Tl2PbCl6 (No. 164) / PBEsol / V/N: 28.5 Å³/atom
β-RbSiH3 / HISS / V/N: 18.4 Å³/atom
Rh2ZnGe (No. 225) / MACE-MPA-0 (machine-learned potential) / V/N: 13.8 Å³/atom
CuAu-ordered CuAlSe2 (P-4m2), +0.8% uniaxial strain along [110] / rVV10 / V/N: 21.9 Å³/atom; vs lab value: unstrained CuAlSe2 (I-42d): volume = 21.54 Å³/atom (diffraction)
Cu (No. 225) / PET-OMat-S (machine-learned potential) / V/N: 11.8 Å³/atom; vs lab value: volume = 11.58 Å³/atom (diffraction)
SiO2 (No. 72), pressurized to 6 GPa / r2SCAN+D3(BJ) / V/N: 10.8 Å³/atom; vs lab value: SiO2 (P3121) at ambient pressure: volume = 12.58 Å³/atom (diffraction)
PdPtGe (P63mc) / optB88-vdW / V/N: 16.7 Å³/atom
CaPdTe (No. 216) / HSE06 / V/N: 24.5 Å³/atom
Mg3ZnGe4As8 (No. 1) / PBEsol / V/N: 24.1 Å³/atom
BeZnS2 (No. 156), -2% uniaxial deformation along [1-100] / WC / V/N: 16.6 Å³/atom
In6N3PAs2 (P31m), at 2 GPa / r2SCAN+D3(BJ)-ATM / V/N: 20.4 Å³/atom
Cs3RbAu4 (Pm-3m) / B3PW91 / V/N: 51.0 Å³/atom
CaSb (No. 194) / TM / V/N: 31.7 Å³/atom
Zn4LaCd (No. 123) / HSE06 / V/N: 19.9 Å³/atom
InAlSb2 (No. 156), +1.5% (11-20) biaxial strain / r²SCAN / V/N: 32.9 Å³/atom
Hg3ZnSe2Te2 (No. 160) / r2SCAN+D4 / V/N: 30.3 Å³/atom
KLiSe (No. 129), pressurized to 4.5 GPa / PBEsol / V/N: 20.9 Å³/atom; vs lab value: KLiSe (P4/nmm) at ambient pressure: volume = 24.62 Å³/atom (diffraction)
LaSc2In2N5 (No. 12) / r²SCAN / V/N: 13.4 Å³/atom
AgGaSe2 (P-4m2) / r²SCAN / V/N: 24.8 Å³/atom; vs lab value: AgGaSe2 (I-42d): volume = 24.26 Å³/atom (diffraction)
beta-Sn, -3.6% uniaxial deformation along [100] / r²SCAN / V/N: 27.4 Å³/atom; vs lab value: unstrained Sn (I41/amd): volume = 27.06 Å³/atom (298 K, diffraction)
chalcopyrite MgGeP2, +2% (100) biaxial strain / r2SCAN+D3(BJ)-ATM / V/N: 22.2 Å³/atom
Zr4GaSi (No. 97) / WC / V/N: 19.4 Å³/atom
Cs2PtP2 (No. 63) / PBEsol / V/N: 30.9 Å³/atom
HfTaNi4Si4 (Cmmm), at 10 GPa / r²SCAN / V/N: 12.4 Å³/atom